DFT results

Experiment gives In0.5Ga0.5N (alloy, wurtzite, P63mc) a band gap of 1.75 eV (film, 295 K, optical absorption). With RPBE, we obtain for the (0 1 0) facet of ordered In₀.₅Ga₀.₅N (No. 8) (slab thickness = 6.7 Å) a calculated smallest direct gap of 1.034 eV.
Calculations on the (0 1 0) facet of YTlBr₄ (No. 65) (slab thickness = 15.7 Å) with HSE06@PBE yield a calculated smallest direct gap of 4.244 eV.
Experimentally, CdS (P63mc) has a band gap of 2.42 eV. With r2SCAN, we obtain for wurtzite cadmium sulphide (No. 186) a calculated smallest direct gap of 1.634 eV.
With HSEsol, we obtain for GeSb₂Se₄ (No. 160) a calculated smallest direct gap of 0.393 eV.
With PBE+D3, we obtain for Ga2SeS (P-3m1) a calculated smallest direct gap of 1.092 eV.
Calculations on the (010) surface of SnGe2STe2 (Cm) (4.2 Å film) with HSE06@PBE yield a calculated smallest direct gap of 1.591 eV.
Calculations on a (110)-oriented slab of cadmium telluride (roughly 12 Å in thickness, outermost Te sites occupied by S) with HSE06@PBE yield a calculated smallest direct gap of 1.404 eV.
With HSE06, we obtain for LaGaTe₃ (No. 156) a calculated smallest direct gap of 0.730 eV.
Calculations on ordered InSe₀.₅S₀.₅ (No. 156) with WC yield a calculated smallest direct gap of 0.394 eV.
Calculations on Bi₃SbS₃Te₃ (No. 6) with GLLB-SC yield a calculated smallest direct gap of 0.632 eV.
As measured, Bi2Se2Te (alloy, R-3m) has a band gap of 0.25 eV (ARPES at 10-80 K). Calculations on skippenite (Bi₂Se₂Te) (No. 166) with r2SCAN+rVV10 yield a calculated smallest direct gap of 0.777 eV.
When MgO (Fm-3m) is measured, the band gap is 7.7 eV (approximate). Calculations on magnesium oxide with HSE06@PBE yield a calculated smallest direct gap of 6.193 eV.
With HSE06, we obtain for ordered Mg₀.₄Cd₀.₂Zn₀.₄Te (No. 44) a calculated smallest direct gap of 2.233 eV.
With LDA, we obtain for the (001) surface of SnGe2 (C2/m) (5.4 Å film, hydrogen-capped) a calculated smallest direct gap of 1.213 eV.
Calculations on a free-standing 2D crystal of ZrSnS₄ (No. 10) (N = 2 layers) with HSE06 yield a calculated smallest direct gap of 1.797 eV.
Calculations on InAlO₃ (No. 161) with HSE06 yield a calculated smallest direct gap of 4.131 eV.
With rSCAN, we obtain for Li2SbNbO6 (R-3) a calculated smallest direct gap of 3.502 eV.
In the lab, bulk Zr0.5Ti0.5O2 (alloy, Pbcn) shows a band gap of 3.65 eV (diffuse reflectance at room temperature). With LDA, we obtain for the (0 1 0) facet of ordered Zr₀.₅Ti₀.₅O₂ (No. 11) (slab thickness = 7.2 Å) a calculated smallest direct gap of 3.283 eV.
Calculations on the (100) surface of HgSO4 (Pmn21) (6.6 Å film) with PBEsol yield a calculated smallest direct gap of 2.215 eV.
Calculations on ordered Hf₀.₅Zr₀.₅S₂ (No. 12) with HSE06 yield a calculated smallest direct gap of 1.751 eV.
As measured, bulk WS2 (3R, R3m) has a smallest direct gap of 2.06 eV (77 K, A exciton transition energy, exciton binding not added). Calculations on a free-standing 2D crystal of 3R-tungsten disulfide (No. 160) (1-layer-thick film) with optB88-vdW yield a calculated smallest direct gap of 1.828 eV.
Experimentally, W0.5Mo0.5SSe (alloy, P63/mmc) has an optical gap of 1.74 eV (nanostructure, UV-Vis absorbance). With optB88-vdW, we obtain for ordered W₀.₅Mo₀.₅SSe (No. 8) a calculated smallest direct gap of 1.515 eV.
Calculations on the (112̄0) facet of BaCeO₂F₂ (No. 160) (slab thickness = 4.1 Å) with HSE03 yield a calculated smallest direct gap of 3.633 eV.
Calculations on the (1 0 0) facet of ordered AlP₀.₄As₀.₆ (No. 44) (slab thickness = 7.9 Å) with HSE06@PBE yield a calculated smallest direct gap of 1.968 eV.